Formula, Symmetry, System, experimental value, Functional, Remark, Result
CsScTe2, "R-3m, No. 166", -, -, M06, -, "computed direct gap Eg,dir 2.573 eV"
GaAsO4, "Cmmm, No. 65", -, -, LDA, -, bulk modulus K 213 GPa
Ti4VC4, "I4/m, No. 87", -, -, GGA-PBEsol, -, frequency of the lowest Γ-point optical mode (negative values denote imaginary frequencies) 224.4 1/cm
cooperite (PtS), -, -, volume 18.36 Å³/atom (diffraction), r²SCAN, -, volume 19 Å³ per atom
Ga2AlP2Sb, P3m1, -, -, PET-MAD-S 1.6 (machine-learned potential), -, ΔHf -0.4 eV atom⁻¹
InGaY4N6, "Cm, No. 8", -, -, GGA-PBEsol, -, ΔHf -1.1 eV atom⁻¹
Ca2NI, "P63/mmc, No. 194", at 1.5 GPa, -, r²SCAN, without LO-TO splitting, highest-frequency Γ mode without LO–TO splitting 480 1/cm
Li2CuGaF6, C2/m, -, -, r²SCAN, doubtful: two programs disagree under PBEsol, frequency of the lowest Γ-point optical mode (negative values denote imaginary frequencies) 20.42 1/cm